Computed values

LAK predicts that Ba$_{2}$NiWO$_{6}$ (barium nickel tungstate) [Fm$\bar{3}$m] has an a of 8.159 Å. Measurements on Ba2NiWO6 (Fm-3m) find a = 8.066 Å (diffraction).